{"formula": "orthorhombic scandium indium nitride (Sc5InN6)", "sg": "Cmmm", "case": "+1% biaxial strain in the (100) plane", "xc": "SevenNet-l3i5 (machine-learned potential)", "atomic volume [Å3/atom]": 11.9}
{"formula": "orthorhombic ordered Cd0.8Hg0.2Te", "sg": "Imm2", "xc": "LDA", "average electron effective mass [m_e]": 0.04}
{"formula": "orthorhombic titanium tungsten oxide (TiWO4)", "sg": "Cmmm", "xc": "PBEsol", "remark": "doubtful: it includes the strain energy of another functional's geometry", "enthalpy of formation [eV/atom]": -2.52}
{"formula": "rhombohedral GaInNSb", "sg": "R3m", "xc": "r²SCAN+rVV10", "N(E) within ~0.2 eV of E_F [states/eV per atom]": 0.203}
{"formula": "rhombohedral scandium zinc aluminum oxide (ScZnAlO4)", "sg": "R3m", "case": "+1.5% biaxial strain in the (0001) plane", "xc": "PBE", "computed minimum vertical band gap [eV]": 3.550}
{"formula": "trigonal Ag2CoGeO4", "sg": "P-3m1", "case": "+1% biaxial strain in the (10-10) plane", "xc": "PBE+D3(BJ)", "computed VBM–CBM gap [eV]": 0.00}
{"formula": "rhombohedral Li3VTe3S", "sg": "R3m", "xc": "PBEsol+SOC", "average electron effective mass [m_e]": 1.65}
{"formula": "orthorhombic Ba4HfZrTi2O12", "sg": "Amm2", "case": "+1% biaxial strain in the (100) plane", "xc": "PBE", "largest Zr–ligand distance in the first coordination shell [Å]": 2.169, "out-of-plane strain ε_⊥ for the (100) orientation [%]": -0.614}
{"formula": "rhombohedral indium gallium oxide (InGaO3)", "sg": "R32", "experiment": "InGaO3 (P63/mmc): volume = 11.42 Å³/atom (diffraction)", "xc": "PET-MAD-S 1.6 (machine-learned potential)", "atomic volume [Å3/atom]": 11.1}
{"formula": "HfGeSi2O8", "sg": "Imm2", "xc": "AM05", "harmonic mean of the directional hole effective masses [m_e]": 1.592}
{"formula": "monoclinic Pb2Hg2SeTe3", "sg": "Cm", "xc": "HSE06", "computed minimum vertical band gap [eV]": 1.119}
{"formula": "tetragonal lanthanum yttrium scandium oxide (LaYSc2O6)", "sg": "I-42m", "xc": "PBEsol", "lattice constant a [Å]": 5.596, "lattice constant c [Å]": 8.017, "mass per unit volume [g/cc]": 5.472, "⟨d_NN⟩ [Å]": 2.117}